{"compound": "TiO2 rutile with mixed substitutional and interstitial Sc doping (3 Ti-site Sc and 1 Sc_i per 12 f.u.)", "system": "most stable ordering identified (P1), optimized at zero stress, undistorted rutile axes labeled so that a ≤ b", "method": "r²SCAN+rVV10", "remark": "not checked against measurements; the rutile cell can't hold a distortion that may lower it", "length of lattice vector a [angstrom]": 4.700, "unit-cell edge length b [angstrom]": 4.816, "cell length c [angstrom]": 3.003, "V/f.u. [Å^3]": 33.97, "greatest deviation of any interaxial angle from 90° [°]": 1.1}
{"compound": "TiO2 (anatase, 8 f.u.) with 4 of the O sites occupied by F and 1 of the Ti sites vacant", "system": "most stable of the configurations tested, unstressed, P2 space group, axes in the ideal anatase setting with a ≤ b", "method": "PBEsol", "remark": "not checked against measurements", "length of lattice vector a [angstrom]": 3.809, "unit-cell edge length b [angstrom]": 3.809, "cell length c [angstrom]": 9.388, "V/f.u. [Å^3]": 34.04, "greatest deviation of any interaxial angle from 90° [°]": 0.4}
{"compound": "Ca-Zr co-doped wurtzite Al0.75Sc0.25N with 4.17% Ca and 4.17% Zr on the cation sites", "system": "relaxed lattice parameters and positions (zero stress), one Al32Sc12Zr2Ca2N48 SQS, no configurational averaging", "method": "HSE06", "remark": "not checked against measurements", "unit-cell dimension a [angstrom]": 3.274, "c-axis length [angstrom]": 5.023}
{"compound": "Mo-substituted orthorhombic Pca2_1 Hf0.5Zr0.5O2 (Mo on 12.5% of cation sites) compensated by vacancies on 6.25% of cation sites", "system": "relaxed lattice parameters and positions (zero stress), one Zr14Hf12Mo4O64 SQS, no configurational averaging", "method": "LDA", "remark": "not checked against measurements", "unit-cell dimension a [angstrom]": 5.228, "cell parameter b [angstrom]": 4.952, "c-axis length [angstrom]": 5.002}
{"compound": "wurtzite Al0.83Sc0.17N alloyed with In at 4.17% of the cation sites", "system": "relaxed lattice parameters and positions (zero stress), one Al38Sc8In2N48 SQS, no configurational averaging", "method": "r²SCAN+rVV10", "remark": "not checked against measurements", "unit-cell dimension a [angstrom]": 3.193, "c-axis length [angstrom]": 5.044}
{"compound": "Ti-doped polar orthorhombic HfO2 (Pca2₁) with Ti on 12.5% of cation sites", "system": "(111) layer biaxially strained by -2%, one Hf28Ti4O64 quasirandom cell, no configurational averaging", "method": "PBEsol", "remark": "not checked against measurements", "unit-cell dimension a [angstrom]": 5.158, "cell parameter b [angstrom]": 4.941, "c-axis length [angstrom]": 4.980}
{"compound": "wurtzite GaN with Sc on 33.3% of the cation sites, with the dopants filling whole columns along c", "system": "stress-free, Ga32Sc16N48 cell", "method": "HSE06", "unit-cell dimension a [angstrom]": 3.304, "c-axis length [angstrom]": 5.202}
{"compound": "Y-doped layered hexagonal Al0.67Sc0.33N (8.33% of cation sites, layers held flat)", "system": "on a wurtzite-phase (0001) template at +2% epitaxial strain, single quasirandom Al28Sc16Y4N48 supercell", "method": "r²SCAN+rVV10", "remark": "not checked against measurements", "unit-cell dimension a [angstrom]": 3.393, "c-axis length [angstrom]": 4.482}
{"compound": "Zn-Si co-doped wurtzite GaN with 4.17% Zn and 4.17% Si on the cation sites", "system": "relaxed lattice parameters and positions (zero stress), one Ga44Zn2Si2N48 SQS, no configurational averaging", "method": "PBEsol", "remark": "not checked against measurements", "unit-cell dimension a [angstrom]": 3.174, "c-axis length [angstrom]": 5.176}
{"compound": "hcp calcium metal", "method": "r2SCAN", "length of lattice vector a [angstrom]": 3.934, "unit cell dimension c [angstrom]": 6.477, "measured": "a = 3.99 Å (hcp, Mg type)"}
{"compound": "wurtzite Al0.75Sc0.25N with La on 12.5% of the cation sites", "system": "stress-free, one quasi-random Al30Sc12La6N48 cell", "method": "LDA", "remark": "not checked against measurements", "unit-cell dimension a [angstrom]": 3.311, "c-axis length [angstrom]": 5.062}
{"compound": "Mg-Ti co-doped wurtzite AlN with 16.7% Mg and 16.7% Ti on the cation sites", "system": "(0001) layer biaxially strained by -1%, one Al32Mg8Ti8N48 quasirandom cell, no configurational averaging", "method": "r²SCAN+rVV10", "remark": "not checked against measurements", "unit-cell dimension a [angstrom]": 3.154, "c-axis length [angstrom]": 5.050}
{"compound": "wurtzite GaN with Dy on 33.3% of the cation sites", "system": "stress-free, one quasi-random Ga32Dy16N48 cell", "method": "LDA", "remark": "not checked against measurements", "unit-cell dimension a [angstrom]": 3.363, "c-axis length [angstrom]": 5.264}
{"compound": "o-HfO2 (Pca2₁, polar) with 1.56% of O sites vacant and uncompensated", "system": "-2% biaxially strained (001) film, modeled with a cell of Hf32O63", "method": "r²SCAN+rVV10", "remark": "not checked against measurements", "unit-cell dimension a [angstrom]": 5.125, "cell parameter b [angstrom]": 4.916, "c-axis length [angstrom]": 5.103}
{"compound": "HfO2 in the polar orthorhombic Pca2_1 structure with La replacing 6.25% and Y replacing 6.25% of the cations, charge-balanced by vacancies on 3.12% of the O sites", "system": "relaxed lattice parameters and positions (zero stress), one Hf28La2Y2O62 SQS, no configurational averaging", "method": "LDA", "remark": "not checked against measurements", "unit-cell dimension a [angstrom]": 5.186, "cell parameter b [angstrom]": 5.044, "c-axis length [angstrom]": 5.082}
{"compound": "layered hexagonal (held flat) Al0.75Sc0.25N with La on 8.33% of the cation sites", "system": "clamped to the wurtzite phase's (0001) plane at +3% biaxial strain, one quasi-random Al32Sc12La4N48 cell", "method": "PBEsol", "remark": "not checked against measurements", "unit-cell dimension a [angstrom]": 3.396, "c-axis length [angstrom]": 4.493}
{"compound": "wurtzite AlN with Sc on 41.7% of the cation sites", "system": "(0001) film at +1% biaxial strain, one quasi-random Al28Sc20N48 cell", "method": "PBEsol", "remark": "not checked against measurements", "unit-cell dimension a [angstrom]": 3.351, "c-axis length [angstrom]": 4.825}
{"compound": "SrHfO3 perovskite", "system": "film orientation: (001), biaxial strain: -2%, SG: P21/m, axes: pseudocubic, a ≤ b", "method": "LDA", "remark": "not checked against measurements", "length of lattice vector a [angstrom]": 3.956, "unit-cell edge length b [angstrom]": 3.956, "cell length c [angstrom]": 4.100, "V/f.u. [Å^3]": 64.16, "average bond angle at anions shared by neighboring octahedra [°]": 154.7, "greatest deviation of any interaxial angle from 90° [°]": 0.2}
{"compound": "B19 WIr", "method": "RPBE", "length of lattice vector a [angstrom]": 4.5005, "cell parameter along the b axis [angstrom]": 2.7947, "unit cell dimension c [angstrom]": 4.8754, "measured": "a = 4.452, b = 2.76, c = 4.811 Å (diffraction, on the paper's own axes)"}
{"compound": "Sc-doped layered hexagonal GaN (25% of cation sites, layers held flat)", "system": "on a wurtzite-phase (0001) template at +1% epitaxial strain, single quasirandom Ga36Sc12N48 supercell", "method": "r2SCAN", "remark": "not checked against measurements", "unit-cell dimension a [angstrom]": 3.306, "c-axis length [angstrom]": 4.845}
{"compound": "wurtzite ZnO alloyed with Mg at 33.3% of the cation sites", "system": "(0001) layer biaxially strained by 0%, one Zn32Mg16O48 quasirandom cell, no configurational averaging", "method": "r2SCAN", "remark": "not checked against measurements", "unit-cell dimension a [angstrom]": 3.247, "c-axis length [angstrom]": 5.173}
{"compound": "polar orthorhombic (Pca21) ZrO2 with Gd on 3.12% of the cation sites and F on 1.56% of the anion sites", "system": "relaxed lattice parameters and positions (zero stress), one Zr31GdO63F SQS, no configurational averaging", "method": "HSE06", "remark": "not checked against measurements", "unit-cell dimension a [angstrom]": 5.280, "cell parameter b [angstrom]": 5.070, "c-axis length [angstrom]": 5.099}
{"compound": "ZnO in the B4 (wurtzite) structure", "system": "-3% biaxial strain in the (0001) plane of the film", "method": "PBEsol", "remark": "not checked against measurements", "unit-cell dimension a [angstrom]": 3.132, "c-axis length [angstrom]": 5.368}
{"compound": "(Ca, Ge) co-doped layered hexagonal AlN with 12.5% Ca and 12.5% Ge on the cation sites, layers held flat", "system": "relaxed lattice parameters and positions (zero stress), one Al36Ca6Ge6N48 SQS, no configurational averaging", "method": "PBEsol", "remark": "not checked against measurements", "unit-cell dimension a [angstrom]": 3.387, "c-axis length [angstrom]": 4.282}
{"compound": "o-ZrO2 (Pca2₁, polar) with 3.12% of O sites vacant and uncompensated", "system": "no applied stress or strain, modeled with a Zr32O62 cell", "method": "LDA", "remark": "not checked against measurements", "unit-cell dimension a [angstrom]": 5.212, "cell parameter b [angstrom]": 5.017, "c-axis length [angstrom]": 5.008}
{"compound": "Ruddlesden-Popper Sr3Ti2O7 with 2 K for Sr and 2 Ta for Ti in 2 formula units", "system": "lowest arrangement found, stress-free, space group C2, the ideal Ruddlesden-Popper cell's axes a ≤ b", "method": "LDA", "remark": "not checked against measurements", "length of lattice vector a [angstrom]": 3.872, "unit-cell edge length b [angstrom]": 3.872, "cell length c [angstrom]": 20.739, "V/f.u. [Å^3]": 155.46, "average bond angle at anions shared by neighboring octahedra [°]": 165.9}
{"compound": "Al0.67Sc0.33N in the NaCl (B1) structure with 6.25% silicon on the metal sites and compensating metal vacancies on 2.08% of them", "system": "relaxed lattice parameters and positions (zero stress), one Al28Sc16Si3N48 SQS, no configurational averaging", "method": "r²SCAN+rVV10", "remark": "not checked against measurements", "unit-cell dimension a [angstrom]": 4.205}
{"compound": "B-doped layered hexagonal AlN (6.25% of cation sites, layers held flat)", "system": "relaxed lattice parameters and positions (zero stress), one Al45B3N48 SQS, no configurational averaging", "method": "r2SCAN", "remark": "not checked against measurements", "unit-cell dimension a [angstrom]": 3.226, "c-axis length [angstrom]": 4.257}
{"compound": "o-Hf0.5Zr0.5O2 (Pca2₁, polar) with 1.56% of O sites vacant and uncompensated", "system": "(001) layer biaxially strained by +2%, one Hf16Zr16O63 quasirandom cell, no configurational averaging", "method": "LDA", "remark": "not checked against measurements", "unit-cell dimension a [angstrom]": 5.301, "cell parameter b [angstrom]": 5.097, "c-axis length [angstrom]": 4.936}
{"compound": "perovskite SrHfO3 with 1 Si for Hf in 8 formula units", "system": "stress-free, space group R-3, pseudocubic axes a ≤ b ≤ c", "method": "LDA", "remark": "not checked against measurements", "length of lattice vector a [angstrom]": 3.988, "unit-cell edge length b [angstrom]": 3.988, "cell length c [angstrom]": 3.988, "V/f.u. [Å^3]": 63.42, "average bond angle at anions shared by neighboring octahedra [°]": 160.2, "greatest deviation of any interaxial angle from 90° [°]": 0.1}
{"compound": "elemental silicon", "method": "r2SCAN", "length of lattice vector a [angstrom]": 5.440, "measured": "a = 5.43 Å (diamond, 300 K)"}
{"compound": "Be-doped rock-salt MgO (1 Be replacing Mg in 16 formula units)", "system": "epitaxial (001) film, in-plane biaxial strain of +1%, monoclinic Cm, pseudocubic a ≤ b", "method": "PBEsol", "remark": "not checked against measurements", "length of lattice vector a [angstrom]": 4.239, "unit-cell edge length b [angstrom]": 4.239, "cell length c [angstrom]": 4.170, "V/f.u. [Å^3]": 18.73, "greatest deviation of any interaxial angle from 90° [°]": 0.2}